inverse Heusler Mn2RuSn (F-43m, no. 216); HISS; volume: 16 Å³/atom
A15 V3Pt, +1.6% biaxial strain parallel to (001); GGA-PBEsol; volume: 14 Å³/atom [experiment: unstrained V3Pt (Pm-3n): volume 13.89 Å³/atom (diffraction)]
tetragonal Al5 Ir1 Rh4 (P4/mmm, no. 123); r2SCAN meta-GGA; volume: 13 Å³/atom
Sr2PtAl (R3m), -1% uniaxial strain along [11-20]; GGA-PBEsol; volume: 33 Å³/atom
TaNb2HfN4 (Pmm2); HSEsol+SOC; volume: 11 Å³/atom
monoclinic Cd2 Cl3 I1 (Cm, no. 8); r²SCAN+rVV10; volume: 28 Å³/atom
CaAgO2 (C2/m); AM05; volume: 13 Å³/atom
triclinic As1 Ge1 Sb3 Si1 Zn2 (P1, no. 1); r2SCAN meta-GGA; volume: 26 Å³/atom
orthorhombic Mg1 S4 Se1 Zn4 (Imm2, no. 44); optPBE-vdW; volume: 22 Å³/atom
tetragonal Al3 B1 N2 P2 (P-4m2, no. 115); DFT-LDA; volume: 13 Å³/atom
orthorhombic Ge1 O4 Zn2 (Imma, no. 74); r²SCAN+rVV10; volume: 10 Å³/atom [experiment: Ge1 O4 Zn2 (R-3): volume 13.41 Å³/atom (diffraction)]
tetragonal Ba1 Br1 I1 (P4/nmm, no. 129); PET-OMat-S (machine-learned potential); volume: 40 Å³/atom
hexagonal Al1 Ti1 W1 (P63/mmc, no. 194); MS2; volume: 15 Å³/atom
trigonal Au2 Hf1 Sc2 (P-3m1, no. 164); BLYP; volume: 23 Å³/atom
monoclinic Bi1 In1 O4 (P2/c, no. 13), +1.5% biaxial strain parallel to (001); HSE06 hybrid DFT; volume: 13 Å³/atom
rhombohedral Al3 As3 Ga2 P2 (R3m, no. 160); r2SCAN meta-GGA; volume: 22 Å³/atom
cubic Al4 Pt4 Ta3 V1 (P-43m, no. 215); HISS; volume: 18 Å³/atom
chalcopyrite CuGaSe2 (I-42d, no. 122); GGA-PBEsol; volume: 22 Å³/atom [experiment: volume 21.76 Å³/atom (293 K, diffraction)]
orthorhombic Nb1 Ni1 Ru1 W1 (Pmmm, no. 47); GGA-PBEsol; volume: 14 Å³/atom
In2O2ClBr (Pmm2); rVV10; volume: 21 Å³/atom
AgSc2In (Pmmm); WC; volume: 21 Å³/atom
tetragonal Be1 Ca2 N2 (I4/mmm, no. 139); PET-OMat-S (machine-learned potential); volume: 15 Å³/atom
tetragonal Sc2 Sn1 (I4/mmm, no. 139); DFT-LDA; volume: 21 Å³/atom
tetragonal K3 O4 V1 (I-42m, no. 121), -2% biaxial strain parallel to (001); r2SCAN meta-GGA; volume: 20 Å³/atom [experiment: unstrained K3 O4 V1 (I-42m): volume 17.82 Å³/atom (diffraction)]
monoclinic As3 Ga1 In3 P1 (Cm, no. 8); GGA-PBEsol; volume: 26 Å³/atom
tetragonal Ge1 O4 Ti1 (I-4m2, no. 119), -3.6% biaxial strain parallel to (110); SevenNet-l3i5 (machine-learned potential); volume: 11 Å³/atom
hawleyite (CdS), +1% biaxial strain parallel to (110); PET-OMat-S (machine-learned potential); volume: 26 Å³/atom [experiment: unstrained CdS (F-43m): volume 24.81 Å³/atom (diffraction)]
tetragonal Cr1 Ta4 W1 (P4/mmm, no. 123); GGA-PBEsol; volume: 16 Å³/atom
cubic Pt1 Si1 Ti1 (F-43m, no. 216); GGA-PBEsol; volume: 17 Å³/atom
B2 RhAl (Pm-3m), -2% biaxial strain in the (111) plane; SCAN; volume: 13 Å³/atom
cubic F6 Ga1 Y1 (Fm-3m, no. 225); DFT-LDA; volume: 16 Å³/atom
tetragonal Ba1 Cu1 Sn3 (I4mm, no. 107); HSE06 hybrid DFT; volume: 27 Å³/atom